Simulation summary

| Compound | Space group | Case | Functional | Remark | Bulk modulus B0 [GPa] | observed |
|---|---|---|---|---|---|---|
| 1T-VSe2 | - | at 0.5 GPa | r2SCAN+D3(BJ) | - | 44 | VSe2 (1T trigonal, P-3m1): bulk modulus = 46.5 GPa (300 K, high-pressure powder x-ray diffraction) |
| InGaS2 | P3m1, trigonal | - | MACE-MPA-0+D3(BJ) (machine-learned potential) | - | 30 | - |
| SrBa2As2 | P-3m1 | - | PBEsol | - | 34 | - |
| BeCd3TeS3 | Amm2 | - | PET-OMAD-S+D3(BJ) (machine-learned potential) | - | 64 | - |
| Fe2PtAlC | P4/mmm, tetragonal | - | r2SCAN | doubtful | 186 | - |
| Cd2HgS2Te | I-4m2 | - | PET-OMat-S (machine-learned potential) | - | 45 | - |
| Mg2ZrPbO6 | R3, rhombohedral | lattice parameters set to Mg2ZrSnO6 values | r2SCAN | - | 172 | - |
| Bi | I4/mmm, tetragonal | - | r2SCAN | - | 55 | Bi (trigonal, R-3m): bulk modulus = 32.5 GPa (single crystal, 300 K, Reuss value derived from single-crystal elastic constants) |
| Au4AgGa | Cmmm, orthorhombic | - | r2SCAN | - | 131 | - |
| Mg2Cd2S3Te | R3m, rhombohedral | - | PBEsol | - | 52 | - |
| CsInI3 | R-3, rhombohedral | - | SevenNet-l3i5 (machine-learned potential) | - | 9 | - |
| MnRu4Si3 | I4/mmm, tetragonal | - | PBEsol | - | 271 | - |
| NbAg | P4/nmm, tetragonal | - | r2SCAN | - | 138 | - |
| Al7NP3As3 | R3m, rhombohedral | - | SevenNet-0 (machine-learned potential) | - | 82 | - |
| Ti3VC2P2 | P-6m2, hexagonal | ordering with P-6m2 symmetry, 20% of pairs unlike | PET-OMat-S (machine-learned potential) | - | 188 | - |
| CoNi2Cu3Al6 | Pm, monoclinic | - | r2SCAN | - | 157 | - |
| Mg4IrNiIn2 | P-6m2, hexagonal | - | HSE06 | - | 81 | - |
| BaSrZnBi2 | Cmc21 | - | MACE-MPA-0 (machine-learned potential) | - | 26 | - |
| IrNi3Cu3 | I4mm, tetragonal | - | MACE-MPA-0 (machine-learned potential) | - | 188 | - |
| Ta5WMo4 | P4/mmm, tetragonal | - | MACE-MPA-0 (machine-learned potential) | - | 277 | - |
| ScPtCu2 | P4/mmm, tetragonal | - | r2SCAN | - | 146 | - |
| Hg4STe3 | P3m1 | - | PBEsol | - | 44 | - |
| Ta2Ti3 | C2/m, monoclinic | - | MACE-MPA-0 (machine-learned potential) | doubtful: it relaxed to a cell whose proportions differ from the given one's by over 8% | 131 | - |
| In2PSb | P-4m2, tetragonal | - | MACE-MPA-0 (machine-learned potential) | - | 52 | - |
| FeRhO4 | Imm2, orthorhombic | - | MACE-MPA-0 (machine-learned potential) | - | 168 | - |
| Sc2BiSe | R3m | - | PET-MAD-S 1.6 (machine-learned potential) | - | 68 | - |
| MoAu5 | Cmmm, orthorhombic | lattice parameters set to MoRh5 values | PBEsol | - | 493 | - |
| AlSCl | R3m, rhombohedral | - | HSE06+D3 | - | 23 | - |
| CaSn3 | Pm-3m, cubic | - | r2SCAN | - | 49 | - |
| CoNi3PtGe | P3m1, trigonal | - | MACE-MPA-0 (machine-learned potential) | - | 198 | - |
| ZrTiSi | P-62m, hexagonal | - | HSE06 | - | 150 | - |
| In5Al2N3P4 | R3m, rhombohedral | - | PET-OMAD-S (machine-learned potential) | - | 89 | - |